DFT results

| Compound | Space group | Case | Theory | Remark | Atomic volume [Å^3/atom] | lab value |
|---|---|---|---|---|---|---|
| As2O5 | Fdd2 | - | MACE-MPA-0 (machine-learned potential) | - | 16.8 | As2O5 (P212121): volume 12.07 Å³/atom (diffraction) |
| NiFe | Pmmn, No. 59 | - | PBEsol | - | 10.8 | NiFe (P4/mmm): volume 11.49 Å³/atom (diffraction) |
| Eu3Pd12Ag8P6 | Fm-3m, No. 225 | - | PBE+U | - | 17.7 | - |
| Ba2ZrTiO6 | Fm-3m, No. 225 | - | PET-OMat-S (machine-learned potential) | - | 14.1 | - |
| LiGaO2 | Imma | - | MACE-MPA-0 (machine-learned potential) | - | 8.9 | LiGaO2 (Pna21): volume 10.75 Å³/atom (diffraction) |
| cubic GaSb | - | - | PET-OMAD-S+D3(BJ) (machine-learned potential) | - | 27.5 | - |
| HfZr3O8 | Pmm2, No. 25 | -2% isotropic strain within the (100) plane | PET-OMat-S (machine-learned potential) | - | 11.2 | - |
| Li2TaNbO6 | R-3, No. 148 | uniaxially strained by -2% along [1-100] | SevenNet-0 (machine-learned potential) | - | 10.9 | - |
| In3AlN4 | Pc, No. 7 | +1% isotropic strain within the (001) plane | r²SCAN | - | 14.3 | - |
| Ge2InGaTe5 | P3m1 | - | rVV10 | - | 29.7 | - |
| In2GaPSb2 | P3m1, No. 156 | - | PBEsol+D3(BJ) | - | 28.5 | - |
| Ag5Ge2 | R-3m | - | PBEsol | - | 17.8 | - |
| vacancy-ordered double perovskite Cs2SnCl6 | - | - | PBEsol | - | 30.8 | volume 30.78 Å³/atom (diffraction) |
| TiTaC2 | C2/m, No. 12 | uniaxially strained by +2.25% along [001] | r²SCAN | - | 10.8 | - |
| Sn2CGe | P63mc, No. 186 | +1% isotropic strain within the (0001) plane | PBEsol | - | 22.1 | - |
| Pb3HfTi2O9 | P-3m1, No. 164 | - | PBE | - | 13.3 | - |
| V2S2SeTe | P3m1, No. 156 | - | PBE+D3(BJ) | - | 18.7 | - |
| Sn3SiO8 | Pmmm, No. 47 | - | PET-OMat-S (machine-learned potential) | - | 11.5 | - |
| WMo2N3 | P-3m1, No. 164 | - | r²SCAN | - | 10.0 | - |
| Ni2OSe | R-3m, No. 166 | - | PET-OMat-S (machine-learned potential) | - | 13.5 | - |
| perovskite-type Mn4C | - | -3% isotropic strain within the (111) plane | PBE | doubtful | 10.3 | - |
| WMoSe2Te2 | P-6m2 | -1.2% biaxial strain in the (0001) plane | LDA | - | 21.3 | - |
| rhodochrosite (MnCO3) | R-3c | spins alternating (10-10) planes | PBE | - | 10.6 | MnCO3 (R-3c): volume 10.29 Å³/atom (295 K, diffraction) |
| WMoO6 | P4cc, No. 103 | - | PET-OMAD-S (machine-learned potential) | - | 13.6 | - |